Simulation summary

Cs2MnTe2 (Ibam), -4.5% uniaxial strain along [010], other dimensions held
functional: SCAN
calculated bandgap energy: 1.73 eV

Ga3PAsSb (Cm), at the lattice parameters of In3PAsSb
functional: PBE+D3(BJ)
calculated bandgap energy: 0.00 eV

Pd2Ge (P63/mmc), at 12 GPa
functional: revPBE
calculated bandgap energy: 0.00 eV

GaAlAs2 (Cm), +1.5% uniaxial strain along [100], other dimensions held
functional: revPBE+D3(BJ)
calculated bandgap energy: 1.20 eV

naquite (iron monosilicide)
functional: GLLB-SC
calculated bandgap energy: 0.39 eV
experiment: band gap = 0.04 eV (approximate value, correlation-induced gap)

Tl3AsSe2S (Cm)
functional: PBE0@PBE
calculated bandgap energy: 2.13 eV

HCoSe2 (Cmcm), at 10 GPa
functional: LDA
calculated bandgap energy: 0.00 eV

cubic barium stannate, uniaxial strain ∥ [111]: +0.5%
functional: GW (G₀W₀@PBE)
calculated bandgap energy: 2.11 eV
experiment: unstrained BaSnO3 (cubic perovskite, Pm-3m): band gap = 2.95 eV (single crystal, optical transmission)

La6HgInC2 (P4/mmm)
functional: AM05
calculated bandgap energy: 0.00 eV

WReS4 (P-3m1)
functional: rev-vdW-DF2
calculated bandgap energy: 0.00 eV

PbBr2 (Pnma), +1% uniaxial strain along [100]
functional: LDA
calculated bandgap energy: 2.27 eV

SnSi2C3 (P3m1)
functional: LDA
calculated bandgap energy: 0.00 eV